Simulation summary

When β-cristobalite-type germanium dioxide [I-42d, #122] ((001) in-plane biaxial strain of +2%) is calculated with GW (G₀W₀@r2SCAN), the calculated band gap E_g is 6.85 eV. Experiment gives unstrained GeO2 (rutile, P42/mnm) a band gap of 4.68 eV (10 K, optical absorption).
We ran PBEsol on Hg5CdSe2Te4 [Cm, #8] (pressure: 3 GPa) and found that its calculated band gap E_g is 0.00 eV.
When GeSi5 [Imm2] (on the lattice of SnSi5) is calculated with LAK, the calculated band gap E_g is 1.21 eV.
We ran PBEsol+D3 on BaPO3 [C2/m, #12] and found that its calculated band gap E_g is 1.24 eV.
When BeCaAsH [P3m1, #156] is calculated with r2SCAN, the calculated band gap E_g is 1.64 eV.
When Zn2KBO3Br2 [R32, #155] is calculated with DSH, the calculated band gap E_g is 7.55 eV. As measured, it has an optical gap of 5.93 eV (UV absorption).
When ordered AlAs0.75Sb0.25 [P3m1, #156] (with the lattice vectors of Ga4As3Sb) is calculated with rSCAN, the calculated band gap E_g is 1.06 eV.
We ran PBEsol on CdZn2HgSeTe3 [Cm] (-1% biaxial strain in the (001) plane) and found that its calculated band gap E_g is 0.27 eV.
We ran HSE06+D3(BJ) on WNbSSe3 [P3m1, #156] (pressure: 8 GPa) and found that its calculated band gap E_g is 0.00 eV.
When MoZrN2 [P-6m2, #187] is calculated with LDA, the calculated band gap E_g is 0.00 eV.
We ran LDA on ordered ZrS1.25Se0.75 [Pm, #6] and found that its calculated band gap E_g is 0.49 eV.
We ran HSE06 on Pb3ZnSn2S6 [C2/m] (on the lattice of Pb3CdSn2S6) and found that its calculated band gap E_g is 0.93 eV.
We ran HSE06 on Ba2TeCl2 [P-3m1] and found that its calculated band gap E_g is 3.75 eV.
We ran HSE06 on Al2GaSb3 [Imm2, #44] and found that its calculated band gap E_g is 1.40 eV.
When Pt3Nb [Pm-3m, #221] ((001) in-plane biaxial strain of +0.5%) is calculated with PBEsol+DMFT, the calculated band gap E_g is 0.00 eV.
We ran HSE06 on sodium diselenide [C2/m, #12] (with the lattice vectors of NaS) and found that its calculated band gap E_g is 1.73 eV.
We ran HSE06 on tetragonal rutile tin dioxide (+4.5% shear, axes [001] and [110]) and found that its calculated band gap E_g is 2.77 eV. When SnO2 (P42/mnm) is measured, the band gap is 3.6 eV (n-type).
When tetradymite-type Bi2Te2Se [R-3m, #166] (+1.8% shear, axes [11-20] and [1-100]) is calculated with HLE17, the calculated band gap E_g is 0.73 eV. When unstrained Bi2Te2Se (R-3m) is measured, the band gap is 0.3 eV.
When AlYSi [P-62m, #189] is calculated with r2SCAN, the calculated band gap E_g is 0.00 eV.
When Sc2Ba2O5 [C2/m, #12] (with the lattice vectors of Ba2In2O5) is calculated with HSE06, the calculated band gap E_g is 5.14 eV.
We ran OFR2 on Bi3Mg2As [C2, #5] (with the lattice vectors of Mg2Sb3As) (remark: doubtful: the gap is so narrow that the bands may be crossed or inverted) and found that its calculated band gap E_g is 0.09 eV.
When In4P3As [P3m1] (+2.4% uniaxial strain along [0001], other dimensions held) is calculated with DD-RSH-CAM, the calculated band gap E_g is 0.80 eV.
When In3GaSe4 [R3m] (-0.8% uniaxial strain along [11-20]) is calculated with r2SCAN+D3(BJ), the calculated band gap E_g is 0.85 eV.
When GaAl2Lu2N5 [R-3m, #166] is calculated with PBE0, the calculated band gap E_g is 2.88 eV.
When W2SnS3Se3 [Cm] (+1.6% biaxial strain in the (001) plane) is calculated with r2SCAN50, the calculated band gap E_g is 2.41 eV.
We ran HSE06 on GeSi11C2 [R3m] (-2.4% uniaxial strain along [0001]) and found that its calculated band gap E_g is 0.00 eV.
We ran AM05 on RhAsSe [Pca2_1, #29] and found that its calculated band gap E_g is 0.79 eV.
When InSbSe3 [Cmc2_1, #36] ([100] axis strained uniaxially by +3%) is calculated with r2SCAN+D3(BJ), the calculated band gap E_g is 0.29 eV. In experiments on unstrained InSbSe3 (α, orthorhombic), the band gap is 1.1 eV.
We ran HSE06 on AuK2F [R-3m, #166] and found that its calculated band gap E_g is 1.94 eV.
When GaIn3ScN5 [R3m, #160] is calculated with GW (G₀W₀@HSE06), the calculated band gap E_g is 1.39 eV.
We ran r2SCAN+D3(BJ) on AgH4MoNO4 [I-4, #82] and found that its calculated band gap E_g is 3.35 eV.
When Hg2AgAlS4 [I-42m] is calculated with HSE06, the calculated band gap E_g is 1.60 eV.